Crystal & Symmetry & Case & Functional & Remark & Magnetic moment [μB per atom] & lab value \\
\hline
MnVAsSb & P3m1 & at 4 GPa & PBE & - & 0.84 & - \\
Nb5Mn5Si6 & P31m & at 4 GPa & r2SCAN & - & 0.86 & - \\
SmAgGa3 & I-4m2 & on the lattice of SmCuGa3 & r2SCAN & - & 1.15 & - \\
double perovskite Ba2FeMoO6 & - & - & LDA & - & 0.40 & saturation moment per atom = 0.372 μB (polycrystal, 10 K, SQUID magnetometry) \\
Bi2RuFeO6 & R3 & - & HSEsol & doubtful & 0.40 & - \\
MnFe2Co & Cmmm & +3% (100) biaxial strain & SCAN & - & 2.08 & - \\
CuSc2PbO6 & P-6m2 & - & PBE & - & 0.03 & - \\
Ir2Co3Ni & C2/m & +1.2% [001] uniaxial strain & PBEsol & - & 0.92 & - \\
Cr3Co4B7 & Cmcm & - & PBE & - & 0.18 & - \\
Co2MoGe3 & Pmc2_1 & - & PBE & - & 0.15 & - \\
TiVO4 & I-4m2 & - & PBE & - & 0.16 & - \\
CaMn2Sb2 & P-3m1 & -1.6% (0001) biaxial strain & PBEsol & - & 0.00 & - \\
Mn2CoNi & P4/mmm & - & WC & - & 2.19 & - \\
KNa3Cr2F12 & P-4m2 & - & r2SCAN & - & 0.22 & - \\
Cr6Mn16Ge6Si & Fm-3m & - & PBE & - & 0.46 & - \\
CsFe2F5 & C2/c & - & r2SCAN & - & 0.00 & - \\